Task: estimate the PBEsol result for Cu3 Ni3 Sn2 in Pm, monoclinic (+1.5% uniaxial strain along [001]).
Answer: mean atomic volume 13.1 Å^3/atom

Q: What does PET-OMat-S (machine-learned potential) give for Cd4S3Se in Amm2 (+3% uniaxial strain along [010])?
A: The mean atomic volume is 27.3 Å^3/atom.

Task: estimate the GLLB-SC result for Ga2 O6 Sc1 Y1 in P21/c, monoclinic (-3% biaxial strain in the (001) plane).
Answer: calculated energy band gap 4.95 eV

Task: estimate the LDA result for ordered Hf0.5Zr0.5O2 in P-4m2, tetragonal (+0.75% biaxial strain in the (001) plane).
Answer: E_strained − E_unstrained 2.141 meV atom⁻¹ and average in-plane stress (tensile positive) 4.596 GPa

Task: estimate the PET-OMAD-S (machine-learned potential) result for Pb3 Se1 Sn1 Te3 in P4/mmm, tetragonal.
Answer: bulk modulus 39 GPa

Task: estimate the PBE+U result for cubic perovskite CaVO3 (at 9 GPa) (remark: doubtful).
Answer: largest local magnetic moment (spin contribution) 1.085 Bohr magnetons

Task: estimate the PET-OMat-S (machine-learned potential) result for Au1 Co1 Mn2 Sb2 in R3m, rhombohedral.
Answer: bulk modulus 96 GPa

Task: estimate the PBEsol result for C3 Ge1 Pb3 Sn1 in Pmm2, orthorhombic (-2.25% uniaxial strain along [100]).
Answer: DOS within ~0.2 eV of EF 0.198 states/eV per atom

Experimentally, Zr (Im-3m) has a volume of 23.72 Å³/atom (diffraction).
Task: estimate the PET-MAD-S 1.6 (machine-learned potential) result for β-Zr in Im-3m, cubic.
Answer: mean atomic volume 23.2 Å^3/atom

Q: What does rev-vdW-DF2 give for ScB3N4 in C2/m?
A: The mean atomic volume is 10.0 Å^3/atom.

Task: estimate the RPBE result for Al2 Ga1 O6 Y1 in Pm, monoclinic.
Answer: calculated energy band gap 2.28 eV

Q: What does r²SCANh give for F3 Li1 V1 in R-3, rhombohedral?
A: The magnetic moment is 0.00 Bohr magnetons per atom.

Task: estimate the WC result for a sheet of SnO (+1% uniaxial strain along a shortest lattice vector, other dimensions held).
Answer: VBM depth below vacuum 5.30 eV

Measurements on TiFeO3 (ilmenite, R-3) find an ordered moment of 4 μB (for Fe).
Task: estimate the WC result for LiNbO3-type TiFeO3.
Answer: largest local magnetic moment (spin contribution) 3.563 Bohr magnetons

Task: estimate the r²SCAN result for Al2 Co1 Rh1 in P4/mmm, tetragonal.
Answer: DOS within ~0.2 eV of EF 0.269 states/eV per atom, average Fermi velocity 4.844 10⁵ m/s, spin polarization near the Fermi level 48.52 % and largest local magnetic moment (spin contribution) 0.648 Bohr magnetons

Task: estimate the PBE result for C6 Ta5 V1 in P-3m1, trigonal.
Answer: DOS within ~0.4 eV of EF 0.356 states/eV per atom

Task: estimate the PBE result for Bi1 In3 O6 in R3, rhombohedral (+2% uniaxial strain along [11-20]).
Answer: E_strained − E_unstrained 2.444 meV atom⁻¹ and uniaxial stress (+ tensile, − compressive) 2.927 GPa

Q: What does PET-OMat-S (machine-learned potential) give for CoNi3B2 in Fmm2?
A: The mean atomic volume is 8.7 Å^3/atom.

Task: estimate the PBE result for ordered TiSi0.5Ge0.5 in C2/m, monoclinic (+2.4% biaxial strain in the (001) plane).
Answer: longest Ti–neighbour distance in the first coordination sphere 3.165 Å and ε⊥ (normal to the (001) plane) -2.271 %

Q: What does r²SCAN+rVV10 give for MnFeNi6 in Cmmm (-1.5% biaxial strain in the (001) plane)?
A: The DOS within ~0.4 eV of EF is 0.491 states/eV per atom, the spin polarization near the Fermi level is -36.96 % and the largest local magnetic moment (spin contribution) is 3.467 Bohr magnetons.

Task: estimate the PBEsol result for an atomically thin sheet of S4 Sn1 V1 (-1% biaxial strain in its plane).
Answer: mean nearest-neighbour distance 2.389 Å, vertical height h between the lowest and highest atoms 2.898 Å, minimum distance from V to its nearest neighbors 2.349 Å and longest V–neighbour distance in the first coordination sphere 2.374 Å

Task: estimate the PBEsol result for C1 N1 Nb1 Zr1 in P4/mmm, tetragonal (at 4 GPa).
Answer: mean atomic volume 11.2 Å^3/atom

Q: What does LDA give for an atomically thin sheet of ordered MoSe0.5S1.5 (-1.6% biaxial strain in its plane) (remark: doubtful)?
A: The VBM depth below vacuum is 5.71 eV.

In experiments on unstrained Ga2 S3 (Cc), the highest zone-centre phonon is 407 cm⁻¹ (powder, Raman scattering).
Q: What does PBE give for Ga2 S3 in R-3c, rhombohedral (+1.2% biaxial strain in the (0001) plane) (remark: without LO-TO splitting)?
A: The ω_max(Γ) is 337 1/cm.

Q: What does PBEsol give for Ga4PAs2Sb in Cm?
A: The bulk modulus is 65 GPa.

Task: estimate the rev-vdW-DF2 result for ordered GeS0.5Se0.5 in Pmn21, orthorhombic (+1.5% biaxial strain in the (010) plane) (remark: doubtful).
Answer: conduction-band effective mass 0.27 m_e

Q: What does r²SCAN give for Hf4 Mo1 Si8 W3 in Pm, monoclinic (on the lattice of W3Ti4MoSi8)?
A: The DOS within ~0.4 eV of EF is 0.477 states/eV per atom.

Q: What does PBE give for ordered In0.8Al0.2P in Imm2, orthorhombic (at 4 GPa)?
A: The longest P–neighbour distance in the first coordination sphere is 2.538 Å and the ΔV/V is -5.315 %.

Task: estimate the PBE result for SrSnO3 in P4/mbm (-2.25% biaxial strain in the (001) plane).
Answer: ε⊥ (normal to the (001) plane) 1.702 %

Task: estimate the PBE+U result for Bi1 Na4 O6 V1 in C2/c, monoclinic.
Answer: lattice parameter along the a axis 11.23 Å, cell parameter along the b axis 9.864 Å, c 5.585 Å and β (conventional cell) 98.80 deg

Measurements on Mn3GeC (I4/mcm) find a volume of 11.68 Å³/atom (diffraction).
Task: estimate the SevenNet-l3i5 (machine-learned potential) result for Mn3GeC in Pm-3m.
Answer: mean atomic volume 10.9 Å^3/atom

Task: estimate the PBE+D3(BJ) result for Sb2 Te3 in R-3m, rhombohedral.
Answer: second-order elastic constant C44 36.78 GPa